First-principles data

Q: What does vdW-DF2 give for a sheet of Td-WTe₂ (2-layer slab)?
A: The workfunction is 4.60 eV.
In experiments on WTe2 (Pmn21), the work function is 4.9 eV ((001) face, laser ARPES).

Task: estimate the DFT-PBE result for a sheet of Si₇C.
Answer: mean in-plane stiffness (2D Young's modulus) 84.70 N/m